Simulation summary

Compound  Symmetry  Case  Functional  Atomic volume [Å³ per atom]  expt.
Sm-123 (Cu₃SmBa₂O₇)  -  -1.2% biaxial strain in the (001) plane  PBEsol  12.9  unstrained Cu3SmBa2O7 (Pmmm): volume 13.57 Å³/atom (diffraction)
Al₂Zr₄CN  P312, #149  -  PBEsol  16.5  -
rutile RuO₂  -  -  PBEsol  10.3  volume 10.46 Å³/atom (diffraction)
Hg2CdTe3  P3m1  -  Stillinger-Weber (force field)  33.8  -
Ga₃N₂As  P3m1, #156  +1% biaxial strain in the (0001) plane  r2SCAN  15.0  -
Cu3PSb  P-6m2  at 15 GPa  PBEsol  16.2  -
In₃Au₃N₂Sb₂  P4mm, #99  -  RPBE  22.4  -
LaAgOS  P3m1  -  LDA  20.8  LaAgOS (P4/nmm): volume 18.74 Å³/atom (diffraction)
PbSnTe2  R-3m  -  SevenNet-0 (machine-learned potential)  34.1  -
rock-salt AgCl  Fm3̄m, #225  +2.4% biaxial strain in the (111) plane  PBEsol  20.3  unstrained AgCl (Fm-3m): volume 21.33 Å³/atom (diffraction)
Hg₂STe  P4̄m2, #115  +1% uniaxial strain along [001]  PBE+D4+SOC  30.2  -
Al₆Sb₅As  Pm, #6  +1.5% uniaxial strain along [100]  PBEsol  28.4  -